DFT results

We ran revPBE on a two-dimensional crystal of Ta2Pt2S6TeSe (remark: doubtful) and found that its work function is 4.9 eV. We ran PBEsol on the (11-20) SrIn2SbP surface (#186) (4.4 Å thick film) and found that its ionization potential is 3.8 eV. When MgCoO2 (#31) is calculated with r2SCAN (remark: not the ground state; doubtful: it includes the strain energy of another functional's geometry), the energy of formation is -2.0 eV per atom. We ran EAM (force field) on the (001) surface of W5Mo2 (C2/m) (5.3 Å film) and found that its surface energy is 2.7 J/m². When a neutral Ge vacancy in beta-Ge3N4 (P63/m) (28-atom cell) is calculated with r²SCAN+D3(BJ), the net spin moment of the cell is 4 μB and the largest spin moment on one atom is 0.685 μB. As measured, bulk MgSiO3 (enstatite, Pbca) has a band gap of 8.8 eV (300 K, normal-incidence specular reflectance). We ran HSE06@PBE on the (11-20) magnesium metasilicate surface (#161) (9.7 Å thick film) and found that its computed band gap is 5.5 eV. When a neutral P vacancy in zinc-blende BP (F-43m) (32-atom cell, B-rich) is calculated with MACE-MPA-0 (machine-learned potential), the defect formation energy is 2.8 eV. When a neutral v_Si center (site 1 of 2) in Ge3Si3N8 (#5) (28-atom host supercell, chemical potentials taken from the elemental phases) is calculated with rSCAN (remark: doubtful: it includes the strain energy of another functional's geometry), the defect formation energy is 10.2 eV. We ran PBEsol on a Zn_In center in InAlPAs (#160) (-1.5% biaxial strain in the (0001) plane (indexed on the ordered cell), 1 in 7) and found that its computed widest gap near the Fermi level is 0.768 eV and its computed gap between filled and empty levels is 0.000 eV. When Sr2HfSnO6 (#87) is calculated with revPBE, the computed smallest direct gap is 4.280 eV. We ran PW91 on a neutral H_i center in SnSi5 (#157) (36-atom simulation cell, Si-rich chemical potentials) (remark: doubtful: it includes the strain energy of another functional's geometry) and found that its defect formation energy is 1.1 eV. When the (100) PtPdGeSi surface (#31) (7.1 Å thick film) is calculated with PBE (remark: doubtful: it includes the strain energy of another functional's geometry), the surface energy is 1.4 J/m². We ran LDA on IrNiGeSi (Pmm2) and found that its density of states within about 0.2 eV of the Fermi level is 0.296 states/eV per atom and its mean Fermi velocity is 5.503 10⁵ m/s. When a neutral H_i center in GeSiO4 (#113) (24-atom host supercell, chemical potentials taken from the elemental phases) is calculated with vdW-DF-C09 (remark: doubtful: it includes the strain energy of another functional's geometry), the defect formation energy is 2.5 eV. When the (0001) Pt2Ga3 surface (#164) (5.2 Å thick film) is calculated with PBEsol (remark: doubtful), the density of states within about 0.2 eV of the Fermi level is 0.299 states/eV per atom. When the (100) surface of MgFeF4 (Cmmm) (6.7 Å film) is calculated with HSEsol, the net moment is 0.7 μB per atom. We ran r2SCAN on an As_Se center in a sheet of iron(II) selenide (with 25% arsenic) and found that its spin polarisation near the Fermi level is 22.71 %. When the (110) CoCuAl surface (#216) (7.9 Å thick film) is calculated with PBEsol (remark: doubtful: it includes the strain energy of another functional's geometry), the surface energy is 1.4 J/m². We ran PBEsol on a neutral v_P center (site 2 of 2) in LaYP2O8 (#119) (36 atoms/cell) and found that its net spin moment of the cell is 5 μB and its largest spin moment on one atom is 1.239 μB. When the (0001) Ir2ZnSi2 surface (#164) (16.5 Å thick film) is calculated with PBEsol, the density of states within about 0.2 eV of the Fermi level is 0.354 states/eV per atom. We ran PBEsol on Cd4S3Te (P3m1) and found that its volume is 27 Å³ per atom. When SnGe3Si8 (#1) is calculated with r2SCAN, the computed band gap is 0.6 eV. We ran r2SCAN on Zr2CN (#166) and found that its volume is 13 Å³ per atom. When the (100) BaLi2GeS4 surface (#121) (13.4 Å thick film) is calculated with r²SCAN+D3(BJ), the electron affinity is 3.7 eV. In the lab, bulk BiSbSe2Te (alloy, R-3m) shows a band gap of 0.16 eV (300 K, onset of infrared transmittance). When a two-dimensional crystal of BiSbSe2Te (#12) (1L nanosheet) is calculated with optB86b-vdW, the computed band gap is 0.9 eV. We ran r²SCAN0 on the (11-20) scandium aluminate surface (#161) (5.1 Å thick film) and found that its ionization potential is 8.1 eV. When Th4As3P (#229) is calculated with PBEsol, the computed band gap is 0.0 eV. We ran PET-MAD-S 1.6 (machine-learned potential) on Ge6SnSi (Pm) and found that its volume is 24 Å³ per atom. We ran PBEsol+D3 on the (100) GaAlP2 surface (#115) (17.5 Å thick film) and found that its ionization potential is 5.5 eV. When Y4CaCdSe8 (#216) is calculated with LDA, the volume is 28 Å³ per atom. We ran PBE on a Sb_Se center in a sheet of Sn2PtS4Se2 (on 1 of 6 sublattice sites) (remark: doubtful: the moment doesn't fit the electron count, so bands are partly filled on this k-mesh) and found that its net spin moment of the cell is 0.500 μB and its largest spin moment on one atom is 0.074 μB. When the (100) FeB-type hafnium monosilicide surface (6.8 Å thick film) is calculated with r2SCAN, the surface energy is 2.6 J/m².